Comparing methods with experiment: band gap

Ba2YNbO6 (Fm-3m)
- calculated, r²SCAN: 3.53 eV
- calculated, mBJ: 3.83 eV
- calculated, HSE06: 4.50 eV
- calculated, PBEsol: 3.03 eV
- calculated, GW (G0W0@r2SCAN): 4.90 eV
- calculated, LDA: 2.96 eV
- calculated, PBE: 3.02 eV
- calculated, PBE0: 5.15 eV
- expt.: 3.8 eV (powder, diffuse reflectance)

corundum-type Ti2O3 (R-3c)
- calculated, RPBE: 0.00 eV
- calculated, LDA: 0.00 eV
- calculated, PBE: 0.00 eV
- calculated, HSE06: 0.41 eV
- calculated, r²SCAN: 0.00 eV
- calculated, PBEsol: 0.00 eV
- calculated, PBE0: 2.50 eV
- calculated, B3LYP: 1.90 eV
- expt.: 0.2 eV (corundum, 298 K)
- expt.: 0.1 eV (corundum, earlier experiment)

rhombohedral YOF (R-3m)
- calculated, rVV10: 4.86 eV
- calculated, mBJ: 6.62 eV
- calculated, r²SCAN: 5.49 eV
- calculated, GW (G0W0@PBE): 7.16 eV
- calculated, HSE06: 6.64 eV
- calculated, GW (G0W0@r2SCAN): 7.62 eV
- calculated, PBE: 5.03 eV
- calculated, LDA: 4.90 eV
- expt.: 7.2 eV (powder)

perovskite-type CeRh3B
- calculated, WC: 0.00 eV
- calculated, HSE06: 0.00 eV
- calculated, r2SCAN+rVV10: 0.00 eV
- calculated, r²SCAN: 0.00 eV
- calculated, LDA: 0.00 eV
- calculated, v2-sregTM: 0.00 eV
- calculated, PBE: 0.00 eV
- calculated, PBEsol: 0.00 eV
- expt.: 0 eV (a metal, no gap)